Computed values

Formula & Space group & System & Functional & Remark & Result & lab value \\
\hline
rhombohedral AlBiO$_{3}$ & - & Si$_{\mathrm{Al}}$, 1 in 8 & DFT-PBEsol & - & lattice constant a 5.345 Å; lattice constant c 13.20 Å; mean distance from the doped site to its 6 nearest neighbours 1.820 Å; change in volume per atom -1.012 % & - \\
Sc$_{2}$Ge$_{2}$S$_{5}$ & P$\bar{3}$m1 & two-dimensional structure, 2 layers & rev-vdW-DF2 & - & electron affinity 5.21 eV & - \\
InN & F$\bar{4}$3m & - & DFT-HSE06 & - & calculated smallest direct gap 0.543 eV & band gap = 0.61 eV (zincblende, direct) \\
ordered Ga$_{0.5}$Al$_{0.5}$N & Cm & As$_{\mathrm{N}}$ (site 4 of 6), 1 in 18 & rev-vdW-DF2 & doubtful: it includes the strain energy of another functional's geometry & substitution energy 4.36 eV & - \\
α-As & - & Vac$_{\mathrm{As}}^{0}$, 32-atom cell, from the pure elements & WC & doubtful: it includes the strain energy of another functional's geometry & formation energy 1.55 eV & - \\
ordered GaSe$_{0.5}$S$_{0.5}$ & P3m1 & Br$_{\mathrm{Se}}$ (site 2 of 2), 1 in 8 & PBEsol+D3(BJ) & doubtful: it includes the strain energy of another functional's geometry & substitution energy 0.64 eV & - \\
PdK$_{2}$Br$_{4}$ & P4/mmm & Se$_{\mathrm{Br}}$, 1 in 16 & HSEsol & doubtful & calculated widest gap near the Fermi level 1.257 eV & undoped PdK2Br4 (P4/mmm): optical gap = 1.82 eV (single crystal, 8 K, optical absorption) \\
fluorite-type TiH$_{2}$(111) & - & 7.7 Å film & optB88-vdW & - & work function 4.36 eV & - \\